Calculated properties

## Sr2AuZn3 (Imm2, No. 44)
DFT (PBEsol) results
density of states within about 0.2 eV of the Fermi level: 0.644 states/eV per atom

## Pb2Hg2S3Te (Amm2)
HSE06 hybrid DFT results
calculated smallest direct gap: 1.192 eV
hole mass (harmonic mean over directions): 1.086 m_e

## Li9NTe3 (Pm-3m, No. 221)
DFT (PBEsol) results
refractive index at 193 nm: 1.460
extinction coefficient at 193 nm: 2.420
long-wavelength refractive index (mean over directions): 2.419
birefringence (extraordinary less ordinary index): 0.000

## stannite Cu2ZnGeSe4 (I-42m), +1% biaxial strain in the (100) plane
CAM-B3LYP results
calculated smallest direct gap: 3.348 eV
energy relative to the unstrained cell: 1.177 meV/atom
mean in-plane stress, positive in tension: 0.839 GPa
experiment: unstrained Cu2ZnGeSe4 (I-4): band gap 1.38 eV (powder, diffuse reflectance)

## HfV2WO10 (P4, No. 75)
r2SCAN meta-GGA results
remark: doubtful: two programs disagree under PBEsol
shortest distance from W to its first shell of neighbours: 1.759 Å

## LuAu3As2 (C2/m, No. 12)
DFT (PBEsol) results
volume: 19.6 Å³/atom

## Ni4Cu3Ag2 (Imm2)
r2SCAN meta-GGA results
remark: doubtful: it includes the strain energy of another functional's geometry
formation energy: 0.19 eV/atom

## C4H10N2O4 (P2_12_12_1, No. 19), under biaxial strain of -1.5% in the (001) plane
r²SCAN+D3(BJ)-ATM results
volume: 7.7 Å³/atom
experiment: unstrained C4H10N2O4 (P212121): volume 8.11 Å³/atom (diffraction)

## RbNa2AgO2 (I4/mmm, No. 139)
MS0 results
remark: doubtful
electron effective mass: 0.74 m_e

## FeNiCu2 (P4mm, No. 99)
PET-OMat-S (machine-learned potential) results
shear modulus (Hill average): 62.15 GPa
Young's modulus (Hill average): 163.9 GPa
elastic constant C11: 261.2 GPa
elastic constant C12: 63.54 GPa
elastic constant C13: 127.0 GPa
elastic constant C33: 199.1 GPa

## Co3Pd2Fe3 (P3m1)
MACE-MPA-0 (machine-learned potential) results
lowest optical phonon at the zone centre (negative if imaginary): 36.74 cm⁻¹

## Ta3MoSe8 (Imm2, No. 44), +0.5% uniaxial deformation along [100]
r²SCAN+D3(BJ) results
lattice constant a: 3.434 Å
lattice constant b: 25.81 Å
lattice constant c: 5.918 Å
density: 8.044 g/cm³
mean distance to the nearest neighbour: 2.571 Å
shortest distance from Mo to its first shell of neighbours: 2.552 Å

## cubic SrMoO3 (Pm-3m)
rMS-RPBEl results
density of states within about 0.2 eV of the Fermi level: 0.375 states/eV per atom

## Cu3TaS3Te (R3m, No. 160), uniaxial strain ∥ [1-100]: +2%, transverse dimensions constant
r2SCAN meta-GGA results
hole mass (harmonic mean over directions): 0.650 m_e
energy relative to the unstrained cell: 1.697 meV/atom
uniaxial stress, positive in tension: 1.388 GPa

## BS (P6_3mc, No. 186)
rev-vdW-DF2 results
density of states within about 0.2 eV of the Fermi level: 0.338 states/eV per atom
energy relative to the R-3m structure: 878.6 meV/atom

## VCd12 (Im-3)
PET-OMat-S (machine-learned potential) results
remark: without LO-TO splitting
highest zone-center phonon: 161 cm-1